Simulation summary

When VWC2 (Pmm2) is calculated with GGA-PBEsol, the calculated VBM–CBM gap is 0.00 eV.

We ran GGA-PBE on Cs2LiVP2 (#72) and found that its mean atomic volume is 36.8 A^3/atom.

We ran rSCAN on CdZnF4 (#65) and found that its calculated VBM–CBM gap is 3.75 eV.

We ran MACE-MPA-0 (machine-learned potential) on Ag2CuSn (#25) (-1% biaxial strain in the (001) plane) and found that its E(ε) − E(0) is 0.958 meV per atom and its mean in-plane stress σ∥ (positive = tensile) is -0.865 GPa.

When EuCa4Zn5Ge5 (#156) is calculated with PBE+U, the net magnetic moment μ is 0.48 Bohr magnetons per atom.

When CuAl3 (#166) (+1% biaxial strain in the (11-20) plane) is calculated with GGA-PBE (remark: doubtful), the average vF is 10.25 10⁵ m/s and the mean in-plane stress σ∥ (positive = tensile) is 1.268 GPa.

When MnTe (#194) (+2% biaxial strain in the (0001) plane) is calculated with SevenNet-l3i5 (machine-learned potential) (remark: doubtful: it relaxed to a cell whose proportions differ from the given one's by over 8%), the mean atomic volume is 23.3 A^3/atom. In experiments on unstrained MnTe (Fm-3m), the volume is 26.73 Å³/atom (diffraction).

When LaLuO3 (#156) (+1.6% uniaxial strain along [0001], other dimensions held) is calculated with HSE06@PBE, the calculated VBM–CBM gap is 5.95 eV. Experimentally, unstrained LaLuO3 (perovskite, Pnma) has an optical gap of 5.6 eV.

We ran rev-vdW-DF2 on HfTiO4 (#113) (+0.5% uniaxial strain along [100]) (remark: doubtful) and found that its average electron effective mass is 3.93 mₑ.

When HfZrTaN3 (#164) is calculated with GGA-PBEsol, the density is 12.21 g cm⁻³, the mean nearest-neighbor separation is 2.220 Å, the length of lattice vector a is 3.166 Å, the unit cell dimension c is 15.44 Å and the mean distance d_avg of the 6 nearest atoms from the Ta site is 2.203 Å.

When Nb4AlC3 MAX phase (+1.5% uniaxial strain along [1-100]) is calculated with PET-OMat-S (machine-learned potential), the mean atomic volume is 13.3 A^3/atom.

We ran GGA-PBEsol on Ge2SeTe (Cm) and found that its calculated minimum direct band gap is 0.208 eV.